Simulation summary

Crystal & Symmetry & Case & measured & Functional & Volume [Å³ per atom] \\
\hline
PdAu2Sn2Sb & P-4m2 & - & - & PET-MAD-S 1.6 (machine-learned potential) & 23.2 \\
Na3AuI4 & R-3m & - & - & GGA-PBE & 33.0 \\
BaAl₂HfO₆ & P4/mmm & at p = 2.5 GPa & - & r2SCAN meta-GGA & 10.3 \\
B2 YZn & Pm3̄m & - & volume 22.56 Å³/atom (diffraction) & WC & 21.7 \\
Al₂Co & P3̄m1 & - & - & SevenNet-l3i5 (machine-learned potential) & 13.1 \\
NiFe & P4/nmm & - & NiFe (P4/mmm): volume 11.49 Å³/atom (diffraction) & PET-OMat-S (machine-learned potential) & 11.2 \\
Mn3CoCu2Al6 & P4/mmm & at 10 GPa & - & SevenNet-0 (machine-learned potential) & 12.0 \\
AlCu & Pm3̄m & - & AlCu (C2/m): volume 14.03 Å³/atom (diffraction) & optB88-vdW & 13.4 \\